Computed values

Within r²SCAN, Hg4Ni4OF13 [F-43m] is found to have a bulk modulus of 109 GPa.
the silver magnesium aluminum sulfide AgMg2AlS4 [No. 65] was studied in r²SCAN+rVV10, where its bulk modulus equals 88 GPa.
Within r²SCAN, Ga2OF4 [No. 165] is found to have a bulk modulus of 86 GPa.
Within r²SCAN, the lithium yttrium fluoride LiYF4 [No. 141] is found to have a bulk modulus of 85 GPa. As measured, LiYF4 (I41/a) has a bulk modulus of 80 GPa (equation-of-state fit to experimental data).
Within r²SCAN, intermetallic YPd [No. 63] is found to have a bulk modulus of 89 GPa.
Within r²SCAN, the indium gallium aluminum nitride InGa18AlN20 [No. 25] is found to have a bulk modulus of 193 GPa.
Within r²SCAN, luberoite (Pt5Se4) is found to have a bulk modulus of 144 GPa.
Within r²SCAN+rVV10, IrSiS [P21/c] is found to have a bulk modulus of 175 GPa.
Within r²SCAN, YAg2Zn2(AsO4)3 [I41/acd] is found to have a bulk modulus of 124 GPa.
Within r²SCAN, CsSiAsTe [No. 186] is found to have a bulk modulus of 22 GPa.
Within r²SCAN, intermetallic NaCaAg2 [No. 225] is found to have a bulk modulus of 35 GPa.
Li2Zr2Rh2TlSb [I-42d] was studied in r²SCAN+rVV10, where its bulk modulus equals 135 GPa.